face-centered cubic hafnium by DFT (PBE) → crystallographic density Dx 13.15 g/cc, mean nearest-neighbor separation 3.171 Å, length of lattice vector a 4.484 Å, average Hf-site bond length (12 nearest neighbors) 3.171 Å [observed: Hf (hcp, P63/mmc): density = 13.3 g/cm³ (298 K)]
wurtzite GaAs (P63mc) by DFT (PBE) (remark: doubtful) → crystallographic density Dx 5.055 g/cc [observed: GaAs (sphalerite, F-43m): density = 5318 kg/m³]
GaAl5N6 (P3m1) by DFT (PBEsol) → crystallographic density Dx 3.757 g/cc, mean nearest-neighbor separation 1.897 Å, length of lattice vector a 3.110 Å, cell parameter along the c axis 15.23 Å, average N-site bond length (4 nearest neighbors) 1.904 Å
rhombohedral ordered PbSe₀.₅Te₀.₅ (R-3m) by DFT (PBEsol) → crystallographic density Dx 8.363 g/cc, mean nearest-neighbor separation 3.102 Å, length of lattice vector a 4.435 Å, cell parameter along the c axis 21.71 Å, average Pb-site bond length (6 nearest neighbors) 3.137 Å
rhombohedral B₄InN₅ (R3m) by DFT (PBEsol) → crystallographic density Dx 5.049 g/cc, mean nearest-neighbor separation 1.637 Å, length of lattice vector a 2.603 Å, cell parameter along the c axis 38.37 Å
cubic CCd₃Sc (Pm-3m) by DFT-LDA → crystallographic density Dx 7.029 g/cc, mean nearest-neighbor separation 2.454 Å, length of lattice vector a 4.533 Å, average Cd-site bond length (2 nearest neighbors) 2.266 Å
β1-trinickel silicide by DFT (PBEsol) → crystallographic density Dx 8.142 g/cc, mean nearest-neighbor separation 2.451 Å, length of lattice vector a 3.466 Å, average Si-site bond length (12 nearest neighbors) 2.451 Å [observed: density = 7.9 g/cm³ (cubic), a = 3.506 Å (β1, AuCu3 type)]
monoclinic GeNi₃RuSi₃ (Pm) by DFT (PBEsol) → crystallographic density Dx 7.185 g/cc, mean nearest-neighbor separation 2.319 Å, length of lattice vector a 5.424 Å, lattice constant b 3.076 Å, cell parameter along the c axis 6.013 Å, β (conventional cell) 90.15 °
hexagonal PtSbSr (P-6m2) by DFT (PBEsol) → crystallographic density Dx 8.577 g/cc, mean nearest-neighbor separation 2.877 Å, length of lattice vector a 4.511 Å, cell parameter along the c axis 4.444 Å, average Sr-site bond length (12 nearest neighbors) 3.423 Å [observed: a = 4.504, c = 4.507 Å (ordered AlB2 type)]
hexagonal B₂NSb (P-6m2) by rev-vdW-DF2 → crystallographic density Dx 4.245 g/cc, mean nearest-neighbor separation 1.941 Å, length of lattice vector a 3.361 Å, cell parameter along the c axis 6.293 Å, average Sb-site bond length (3 nearest neighbors) 1.941 Å
cubic Ag₂CdSn (Fm-3m) by DFT (PBEsol) → crystallographic density Dx 9.460 g/cc, mean nearest-neighbor separation 2.942 Å, length of lattice vector a 6.795 Å, average Cd-site bond length (8 nearest neighbors) 2.942 Å
tetragonal Ge₅Sn (I-4m2) by DFT (PBE) → crystallographic density Dx 5.150 g/cc, mean nearest-neighbor separation 2.542 Å, length of lattice vector a 4.179 Å, cell parameter along the c axis 17.79 Å, average Sn-site bond length (4 nearest neighbors) 2.643 Å
K2CuF4 (I4/mmm) by DFT (PBEsol) (remark: not the ground state) → crystallographic density Dx 3.436 g/cc, mean nearest-neighbor separation 2.171 Å, length of lattice vector a 4.048 Å, cell parameter along the c axis 12.84 Å, average Cu-site bond length (6 nearest neighbors) 2.008 Å [observed: density = 3.29 g/cm³, a = 4.155, c = 12.74 Å (K2MgF4 type)]
monoclinic Al₄GeO₈ (C2/m) by r2SCAN meta-GGA → crystallographic density Dx 3.989 g/cc, mean nearest-neighbor separation 1.794 Å, length of lattice vector a 11.71 Å, lattice constant b 2.913 Å, cell parameter along the c axis 9.145 Å, β (conventional cell) 124.6 ° [observed: Al4GeO8 (phase not stated): density = 3.63 g/cm³]
tetragonal MnO₆Sr₂Zr (P4/mmm) by DFT (PBE) (remark: not the ground state) → crystallographic density Dx 5.308 g/cc, mean nearest-neighbor separation 2.117 Å, length of lattice vector a 4.057 Å, cell parameter along the c axis 7.932 Å, average Mn-site bond length (6 nearest neighbors) 1.971 Å
SnPtSe4 (P2/m) by PBE+D3(BJ) → crystallographic density Dx 7.751 g/cc, mean nearest-neighbor separation 2.567 Å, length of lattice vector a 5.358 Å, lattice constant b 3.822 Å, cell parameter along the c axis 6.589 Å, β (conventional cell) 90.95 °
CsCl-type PtSc by DFT (PBE) → crystallographic density Dx 11.08 g/cc, mean nearest-neighbor separation 2.859 Å, length of lattice vector a 3.301 Å, average Sc-site bond length (8 nearest neighbors) 2.859 Å [observed: a = 3.268 Å (CsCl type)]
cubic Al₃O₄ (Fd-3m) by DFT (PBEsol) → crystallographic density Dx 3.518 g/cc, mean nearest-neighbor separation 1.947 Å, length of lattice vector a 8.180 Å, mean first-shell distance ⟨R⟩ for the Al site 1.948 Å
trigonal AlAsGaN (P3m1) by DFT (PBEsol) → crystallographic density Dx 4.800 g/cc, mean nearest-neighbor separation 2.084 Å, length of lattice vector a 3.520 Å, cell parameter along the c axis 5.986 Å, average As-site bond length (4 nearest neighbors) 2.363 Å
tetragonal AlO₃Sb (P4mm) by rev-vdW-DF2 → crystallographic density Dx 5.663 g/cc, mean nearest-neighbor separation 1.912 Å, length of lattice vector a 3.590 Å, cell parameter along the c axis 4.475 Å, average Al-site bond length (5 nearest neighbors) 1.862 Å
orthorhombic copper indium diselenide (CuInSe₂) (Amm2) by DFT (PBE) → crystallographic density Dx 5.476 g/cc, mean nearest-neighbor separation 2.508 Å, length of lattice vector a 8.365 Å, lattice constant b 8.346 Å, cell parameter along the c axis 11.69 Å [observed: CuInSe2 (chalcopyrite, I-42d): density = 5.77 g/cm³]
Rb2SrCaBr6 (P21/c) by DFT (PBE) → crystallographic density Dx 3.372 g/cc, mean nearest-neighbor separation 3.065 Å, length of lattice vector a 11.52 Å, lattice constant b 7.988 Å, cell parameter along the c axis 8.327 Å, β (conventional cell) 90.07 °
monoclinic zinc pyroarsenate (Zn₂As₂O₇) (C2/m) by DFT (PBE) → crystallographic density Dx 4.744 g/cc, mean nearest-neighbor separation 1.777 Å, length of lattice vector a 6.782 Å, lattice constant b 8.603 Å, cell parameter along the c axis 4.874 Å, β (conventional cell) 104.9 °
cubic BST50 (BaSrTi₂O₆) (Fm-3m) by DFT (PBEsol) → crystallographic density Dx 5.645 g/cc, mean nearest-neighbor separation 2.135 Å, length of lattice vector a 7.885 Å, average Sr-site bond length (12 nearest neighbors) 2.788 Å
rock-salt magnesium sulfide (Fm-3m) by DFT (PBEsol) → crystallographic density Dx 2.690 g/cc, mean nearest-neighbor separation 2.591 Å, length of lattice vector a 5.182 Å, average S-site bond length (6 nearest neighbors) 2.591 Å [observed: density = 2.68 g/cm³ (cubic, theoretical density), a = 5.2 Å (298 K, X-ray powder diffraction)]
trigonal S₂Se₂TiZr (P-3m1) by PBE+D3(BJ) → crystallographic density Dx 4.774 g/cc, mean nearest-neighbor separation 2.554 Å, length of lattice vector a 3.544 Å, cell parameter along the c axis 11.55 Å, average Ti-site bond length (6 nearest neighbors) 2.454 Å
tetragonal Al₆As₈BGa (P-42m) by DFT (PBE) → crystallographic density Dx 3.929 g/cc, mean nearest-neighbor separation 2.372 Å, length of lattice vector a 5.625 Å, cell parameter along the c axis 11.25 Å, mean first-shell distance ⟨R⟩ for the As site 2.409 Å
tetragonal Cu₃Fe₃Sb₂ (P-4m2) by DFT (PBEsol) → crystallographic density Dx 9.163 g/cc, mean nearest-neighbor separation 2.640 Å, length of lattice vector a 3.799 Å, cell parameter along the c axis 7.554 Å, average Fe-site bond length (12 nearest neighbors) 2.677 Å
TiO2 (C2) by DFT (PBEsol) → crystallographic density Dx 1.788 g/cc, mean nearest-neighbor separation 1.812 Å, length of lattice vector a 8.651 Å, lattice constant b 13.58 Å, cell parameter along the c axis 5.532 Å, β (conventional cell) 114.1 ° [observed: TiO2 (rutile, P42/mnm): density = 4.23 g/cm³ (from specific gravity)]
rhombohedral As₃GaIn₄Sb₂ (R3m) by DFT (PBEsol) → crystallographic density Dx 5.603 g/cc, mean nearest-neighbor separation 2.631 Å, length of lattice vector a 4.373 Å, cell parameter along the c axis 53.55 Å, average Sb-site bond length (4 nearest neighbors) 2.736 Å
tetragonal ClCuMgP (P4/mmm) by DFT (PBE) → crystallographic density Dx 3.605 g/cc, mean nearest-neighbor separation 2.445 Å, length of lattice vector a 3.812 Å, cell parameter along the c axis 4.891 Å, average Cl-site bond length (6 nearest neighbors) 2.612 Å
GeSi2C3 (P3m1) by DFT (PBEsol) → crystallographic density Dx 4.170 g/cc, mean nearest-neighbor separation 1.899 Å, length of lattice vector a 3.139 Å, cell parameter along the c axis 7.692 Å, average Ge-site bond length (4 nearest neighbors) 1.957 Å